Computed values

Within rVV10, Ge$_2$SSe$_3$ (space group Cm) is found to have a volume of 28.6 Å³ per atom.
Within r²SCAN, YScInN$_3$ (space group I4mm) ((001)-plane biaxial strain: +0.8%) is found to have a calculated smallest direct gap of 1.109 eV.
Within HSE06, Ge$_5$SnS$_5$Te (space group P3m1) ((0001)-plane biaxial strain: -1.2%) is found to have a calculated band gap of 0.26 eV.
Within r2SCANh, Li$_2$In$_2$S$_3$Se (space group C2) is found to have a calculated band gap of 3.12 eV.
WTaN2 (space group P3m1) was studied in PBEsol, where its density equals 13.34 g/cm³, its mean distance to the nearest neighbour equals 1.961 Å, its lattice constant a equals 3.030 Å, its lattice constant c equals 6.147 Å and its mean distance from the Ta site to its 4 nearest neighbours equals 2.047 Å.
L12 NbRu$_3$ (space group Pm$\bar{3}$m) was studied in SCAN+rVV10, where its volume equals 14.3 Å³ per atom.
Lu2Zr2Se7 (space group Fd-3m) was studied in PBEsol, where its shear modulus (Hill average) equals 15.90 GPa, its Young's modulus (Hill average) equals 44.35 GPa, its elastic constant C11 equals 108.0 GPa, its elastic constant C12 equals 51.24 GPa, its elastic constant C44 equals 10.56 GPa and its Poisson's ratio (Hill average) equals 0.395.
Within LDA, Ba2Fe2Rh2BiAs3 (space group C2) is found to have a volume of 20.8 Å³ per atom.
L12 Pt$_3$Ag ((001)-plane biaxial strain: +0.8%) was studied in r²SCAN (remark: without LO-TO splitting), where its highest zone-center phonon frequency equals 198 cm⁻¹.
Within r2SCAN+D4, Sr$_2$SiF$_8$ (space group C2/m) (remark: doubtful) is found to have a hole mass (harmonic mean over directions) of 2.699 m_e.
Mg$_2$Y$_2$Au$_2$AgZn (space group P$\bar{4}$m2) was studied in HSEsol, where its calculated band gap equals 0.00 eV.
CuAg2Al (space group I4/mmm) was studied in LDA, where its formation energy equals -0.09 eV per atom.
Mg$_2$GeTe$_4$ (space group I$\bar{4}$2m) was studied in r²SCAN, where its lowest optical phonon at the zone centre (negative if imaginary) equals 47.36 cm⁻¹.
Within HSE06, Sr2YSbO6 (space group C2/m) is found to have a calculated band gap of 5.76 eV.
fluorite-type SnO$_2$ was studied in PBEsol, where its volume equals 11.0 Å³ per atom. In the lab, SnO2 (P42/mnm) shows a volume of 11.92 Å³/atom (diffraction).
PbLa2SnO6 (space group R3) was studied in LDA, where its hole mass (harmonic mean over directions) equals 2.151 m_e, its shear modulus (Hill average) equals 36.89 GPa, its Young's modulus (Hill average) equals 98.33 GPa, its elastic constant C11 equals 214.7 GPa and its elastic constant C12 equals 129.8 GPa.
Within SevenNet-0 (machine-learned potential), ZnAl$_3$ (space group I4/mmm) is found to have a volume of 16.3 Å³ per atom.
Within r2SCAN+rVV10, BN (space group Fmm2) (remark: without LO-TO splitting) is found to have a highest zone-center phonon frequency of 1373 cm⁻¹. Measurements on BN (hexagonal layered (h-BN), P63/mmc) find a highest zone-centre phonon of 1365 cm⁻¹ (powder, Raman spectroscopy).
Ti$_2$SnS$_5$Se (space group P3m1) (lattice fixed to that of Hf$_2$SnS$_5$Se) was studied in r2SCAN+D3(BJ), where its lowest optical phonon at the zone centre (negative if imaginary) equals 10.52 cm⁻¹.
Bi$_2$Cl$_2$I$_3$Br (space group P1) was studied in PBE0-1/3, where its calculated smallest direct gap equals 4.346 eV.
SnSe$_2$ (space group R$\bar{3}$m) (P = 1.5 GPa) was studied in HSE06, where its calculated smallest direct gap equals 1.037 eV. In experiments on SnSe2 (phase not stated), the smallest direct gap is 1.97 eV (single crystal, 77 K, allowed direct transitions, n-type, optical absorption).
Within r²SCAN, MgZnS2 (space group Pna21) is found to have a volume of 21.1 Å³ per atom.
Within SevenNet-0+D3(BJ) (machine-learned potential), InAl$_3$Ga$_3$P$_4$Sb$_3$ (space group Cm) ((001)-plane biaxial strain: -3%) is found to have a volume of 23.3 Å³ per atom.
GeSb$_2$S$_4$ (space group R$\bar{3}$m) was studied in r2SCAN+rVV10 (remark: without LO-TO splitting), where its highest zone-center phonon frequency equals 294 cm⁻¹.